First-principles data

Compound & Symmetry & Functional & Remark & Energy of formation [eV/atom] & measured \\
\hline
monoclinic SnNiZr2 & #11 & PBEsol & - & -0.49 & - \\
trigonal ZrSn3S7Te & #156 & HSE06+D3(BJ) & doubtful: it includes the strain energy of another functional's geometry & -0.76 & - \\
rhombohedral NiLaO3 & #167 & PBEsol & doubtful & -2.25 & - \\
trigonal Bi2GeSb2Te7 & #164 & r²SCAN+rVV10 & - & -0.17 & - \\
tetragonal Sn2AuBaGe & #107 & HSE06 & - & -0.50 & - \\
tetragonal CuAl2Ta & #123 & SevenNet-l3i5 (machine-learned potential) & - & -0.26 & - \\
orthorhombic Ga3AgSc2 & #25 & HSE06 & - & -0.56 & - \\
tetragonal In2AgNaS4 & #82 & MACE-MPA-0+D3(BJ) (machine-learned potential) & - & -0.71 & - \\
rhombohedral PbSn4Si3 & #160 & BEEF-vdW & - & 0.27 & - \\
tetragonal HfSi3C4 & #115 & r²SCAN & - & -0.20 & - \\
trigonal Ge2SiC & #156 & vdW-DF-cx & doubtful: it includes the strain energy of another functional's geometry & 0.43 & - \\
tetragonal IrCoNbSi2 & #119 & HSE06 & doubtful: the cells may be in different spin or electronic states, so their differences needn't come from the stated change & -0.56 & - \\
tetragonal Al3NiIrRu & #99 & LDA & - & -0.80 & - \\
cubic Sn4GaIn3Pd4 & #215 & PET-OMat-S (machine-learned potential) & - & -0.42 & - \\
cubic AuCaSrP & #216 & PBEsol & - & -0.89 & - \\
rhombohedral Ba2TlCsBr6 & #146 & PBEsol & - & -1.95 & - \\
CaMgInZn3 & I4/mmm & HSE06 & - & -0.10 & - \\
PdGe & P213 & rMS-RPBEl & - & -0.42 & - \\
trigonal Al3CoIr2 & #164 & rSCAN & - & -0.90 & - \\
cubic TiSr6O8 & #225 & revTPSS & doubtful: it includes the strain energy of another functional's geometry & -2.86 & - \\
YPt3B2 & P6/mmm & LDA & doubtful: it includes the strain energy of another functional's geometry & -0.62 & - \\
RuCu3Al4 & Cmmm & PBEsol & - & -0.37 & - \\
orthorhombic ordered SnSb1.5As1.5 & #42 & PBEsol & - & -0.01 & - \\
rhombohedral TaCaN2 & #166 & BEEF-vdW & - & -1.19 & formation enthalpy = -643.7 kJ/mol (powder, high-temperature oxide melt drop solution calorimetry) \\
tetragonal PdRuZrSi2 & #119 & LDA & - & -0.82 & - \\
hexagonal LaKS2 & #194 & RPA@r²SCAN & - & -2.19 & - \\
tetragonal W2SrSi2C & #123 & MACE-MPA-0 (machine-learned potential) & - & -0.22 & - \\
monoclinic Al2La2Se3S & #6 & r²SCAN & - & -1.55 & - \\
trigonal NiRu & #156 & r²SCAN & - & 0.19 & - \\
orthorhombic Bi2CdSr2 & #36 & r²SCAN+SOC & - & -0.87 & - \\
Cd6Se2TeS3 & P1 & PET-MAD-S 1.6 (machine-learned potential) & - & -0.75 & - \\
tetragonal Ga6PdCa & #123 & r²SCAN & - & -0.46 & - \\